Calculated properties

## HfZrV2Re2 (space group Imm2, No. 44), 1/1 superlattice
PET-OMAD-S (machine-learned potential) results
shear modulus (Hill average): 45.03 GPa
Young's modulus (Hill average): 124.8 GPa
highest zone-centre vibration of the computed cell: 329.9 cm⁻¹
Poisson's ratio (Hill average): 0.385
longitudinal speed of sound in a polycrystal: 4.390 km/s
transverse speed of sound in a polycrystal: 1.896 km/s

## Th2N2BrCl (space group P4mm, No. 99), 1/1 superlattice
r²SCAN results
mean electron effective mass: 0.72 electron masses

## AgNbO3 (space group R-3c, No. 167)
MACE-MPA-0 (machine-learned potential) results
volume: 13 Å³ per atom
experimental value: AgNbO3 (Pbcm): volume 12.15 Å³/atom (292 K, diffraction)

## Cd2ZnN2 (space group I4/mmm)
SevenNet-l3i5 (machine-learned potential) results
formation energy: 0.4 eV per atom

## TaNbCN (space group P-6m2, No. 187), 2/2 superlattice
GGA-PBEsol results
density: 11.35 g/cm³
mean distance to the nearest neighbour: 2.215 Å
lattice constant a: 2.979 Å
lattice constant c: 11.42 Å
mean distance from N to its 6 nearest neighbours: 2.238 Å
mean distance from C to its 6 nearest neighbours: 2.232 Å

## TaWMo2As2P2 (space group Pm, No. 6), 1/1 superlattice
GGA-PBE results
density of states within about 0.4 eV of the Fermi level: 0.481 states/eV per atom

## B2TaNbO8 (space group I-4m2, No. 119), 1/1 superlattice
GGA-PBEsol results
remark: doubtful
mean electron effective mass: 3.68 electron masses

## chalcopyrite AgAlTe2
LDA results
volume: 29 Å³ per atom
experimental value: volume 29.31 Å³/atom (diffraction)

## GaSe, freestanding sheet, bilayer, parallel stacking, Se over Se
HSE06 results
calculated smallest direct gap: 2.722 eV

## Sn2Ge2SSeTe2 (space group Pm, No. 6), 2/2 superlattice
rev-vdW-DF2 results
formation energy: -0.3 eV per atom

## Ga4PAsSb2 (space group Cm, No. 8)
PET-OMat-S (machine-learned potential) results
shear modulus (Hill average): 32.10 GPa
Young's modulus (Hill average): 80.05 GPa
Poisson's ratio (Hill average): 0.247
Vickers hardness (empirical estimate): 4.847 GPa
longitudinal speed of sound in a polycrystal: 4.375 km/s
transverse speed of sound in a polycrystal: 2.536 km/s

## FeCo3 (space group Pmm2, No. 25)
GGA-PBE results
calculated band gap: 0.0 eV

## Cd2ZnHgSe2Te2 (space group Pm, No. 6), 1/1 superlattice
Stillinger-Weber (force field) results
volume: 29 Å³ per atom

## MoTe2, freestanding sheet, 2L, θ = 180°, Te-over-hollow registry
rev-vdW-DF2 results
electron affinity: 4.0 eV

## NbMoSe2S2 (space group P3m1, No. 156), 4/4 superlattice
PBE+D3(BJ) results
density: 5.956 g/cm³
mean distance to the nearest neighbour: 2.496 Å
lattice constant a: 3.282 Å
lattice constant c: 24.57 Å
mean distance from S to its 3 nearest neighbours: 2.445 Å
mean distance from Se to its 3 nearest neighbours: 2.546 Å

## K2Pb2PSb (space group P3m1, No. 156)
GGA-PBE results
mean electron effective mass: 0.27 electron masses

## HgPbMg2Se4 (space group P3m1), 2 + 2 superlattice
r²SCAN results
volume: 30 Å³ per atom

## W3Re (space group P2/m, No. 10)
GGA-PBEsol results
lattice constant a: 2.720 Å
lattice constant b: 4.435 Å
lattice constant c: 5.192 Å
density: 19.87 g/cm³
mean distance to the nearest neighbour: 2.707 Å
β of the conventional cell: 100.1 °

## Mn6AgZnN2 (space group P4/mmm, No. 123)
GGA-PBE results
remark: doubtful: it includes the strain energy of another functional's geometry
formation energy: -0.1 eV per atom

## InGaSe2, freestanding sheet, bilayer, one layer rotated by 180°, Se directly above Ga
PBE+D3(BJ) results
remark: doubtful
ionization potential: 5.4 eV

## CaCl2, sheet, two layers, parallel, Cl over Cl
r2SCAN+D3(BJ) results
ionization potential: 8.5 eV

## Al2PAs (space group R3m, No. 160)
GGA-PBEsol results
lattice constant a: 3.939 Å
lattice constant c: 19.30 Å
density: 3.070 g/cm³
mean distance to the nearest neighbour: 2.392 Å
mean distance from Al to its 4 nearest neighbours: 2.413 Å

## MoS2, freestanding sheet, bilayer, parallel stacking, S above a hollow site
r2SCAN+rVV10 results
remark: doubtful
electron affinity: 4.2 eV

## Bi2AlRuO6 (space group R3, No. 146), 2/2 superlattice
MACE-MPA-0 (machine-learned potential) results
volume: 12 Å³ per atom